DFT results

[r2SCAN+rVV10] CdSn5O6, free-standing 2D crystal, in-plane εxx = εyy = +1.6%: calculated smallest direct gap = 1.883 eV
[mBEEF] YPtPO (P4/nmm): reflectance (589 nm) = 13.04 %, RI at 589 nm = 2.125, extinction coefficient at 589 nm = 0.096, RI at 193 nm = 2.177, extinction coefficient at 193 nm = 1.217
[DFT (LDA)] C13H11Br2N2Sb (Cm), +2% biaxial strain parallel to (001), zero out-of-plane strain (remark: doubtful): directionally averaged hole effective mass (harmonic mean) = 6.869 m0
[optPBE-vdW] TiNbCo2Cu (Cmmm) (remark: doubtful: it includes the strain energy of another functional's geometry): energy difference ΔE with respect to the Pmc21 ordered configuration = 4.001 meV per atom
[MACE-MPA-0 (machine-learned potential)] AuGa (P21/m): E_form = -0.20 eV per atom
[DFT (PBEsol)] In2GaP3 (C2/m): reflectance (589 nm) = 50.72 %, RI at 589 nm = 4.117, extinction coefficient at 589 nm = 2.689, RI at 193 nm = 1.010, extinction coefficient at 193 nm = 2.301
[DFT (r2SCAN)] Cu2CdSiS2Se2 (C2): volume per atom = 20.7 A^3/atom
[DFT (PBEsol)] Ba3Ni2O6 (I4/mmm): near-Fermi-level density of states (DOS, window half-width ≈ 0.4 eV) = 0.630 states/eV per atom, spin polarization around the Fermi energy = -0.85 %, maximum local spin moment = 0.553 Bohr magnetons
[HSE03] Na5AuCl4 (C2/m): calculated smallest direct gap = 3.119 eV
[SCAN] KLaSn2O6 (P4/mmm), -1.2% uniaxial strain along [100]: me* = 0.24 m0
[hybrid DFT (HSE06)] C54 RuAl2, +2.4% strain applied along the [010] axis: calculated Eg = 0.59 eV; vs expt.: unstrained RuAl2 (Fddd): band gap 0.3 eV (polycrystal, 95% dense, Arrhenius fit of resistivity above 500 K)
[hybrid DFT (HSE06)] Co4P6N12S (I-43m) (remark: not the ground state): volume per atom = 11.9 A^3/atom
[DFT (LDA)] beta-gallium monoselenide (P63/mmc), +1% strain applied along the [11-20] axis: calculated smallest direct gap = 0.725 eV; vs expt.: unstrained GaSe (P63/mmc): smallest direct gap 1.97 eV (powder, diffuse reflectance)
[PET-OMat-S (machine-learned potential)] Ta7Ge (Pm-3): E_form = -0.06 eV per atom
[GFN1-xTB (tight binding)] Rh7Zn (Fm-3m): vL (polycrystal) = 4.986 km s⁻¹, polycrystalline transverse sound velocity = 2.744 km s⁻¹, Debye temperature (elastic) = 377.4 K
[rVV10] C10H14MgN4O8 (P-1), P = 1 GPa (remark: doubtful): me* = 2.70 m0
[DFT (r2SCAN)] CrGeAl2 (I4/mmm), [100]–[001] shear strain: +3.6%: total magnetic moment per atom = 0.00 μB per atom
[r2SCAN+rVV10] Fe6InSi (R-3m): total magnetic moment per atom = 1.87 μB per atom
[DFT (r2SCAN)] Ta2Co9Ni (P4/mmm): minimum optical phonon frequency ω_min at the Γ point (imaginary modes negative) = 99.27 cm^-1
[HISS] RhPdIn2 (P4/mmm), started as P4/mmm (form 1): compression modulus = 158 GPa
[DFT (r2SCAN)] KIn6 (Pm-3m): E_form = 0.10 eV per atom
[DSH] RbRhS2 (R-3m): calculated Eg = 2.58 eV
[DFT (r2SCAN)] FeRh2Ga3 (P4/mmm): near-Fermi-level density of states (DOS, window half-width ≈ 0.2 eV) = 0.292 states/eV per atom, arithmetic mean of the Voigt and Reuss shear moduli = 100.0 GPa, Hill-averaged Young's modulus = 259.2 GPa, elastic stiffness coefficient c11 = 332.7 GPa, elastic stiffness coefficient c12 = 149.9 GPa, elastic stiffness coefficient c13 = 150.5 GPa
[DFT (r2SCAN)] YPd5Al4 (P4/mmm), -1.5% strain applied along the [100] axis: calculated Eg = 0.00 eV
[DFT (PBEsol)] ZnH12TeO9 (R3): minimum optical phonon frequency ω_min at the Γ point (imaginary modes negative) = 81.43 cm^-1, mean electronic dielectric constant ε∞ = 2.944, orientationally averaged refractive index in the long-wavelength limit = 1.716, linear birefringence (e-ray index minus o-ray index) = -0.008
[DFT (r2SCAN)] SbGaNAs (Pmm2): E_form = 0.21 eV per atom
[hybrid DFT (HSE06)] Ca3SnSe4 (P4/mmm): calculated smallest direct gap = 0.778 eV
[SOGGA11] CO2 (Cmce), at 0.5 GPa: me* = 1.81 m0
[DFT (r2SCAN)] Mg2MnWO6 (P21/c), FM ordering: volume per atom = 10.6 A^3/atom
[evGW0@PBEsol] tetrafluorogermane (C2/c): calculated smallest direct gap = 11.15 eV
[r2SCAN-L] CoPdGeSi3 (R3m): E_form = -0.17 eV per atom
[DFT (r2SCAN)] Sn3WN6 (Cmc21): calculated Eg = 1.00 eV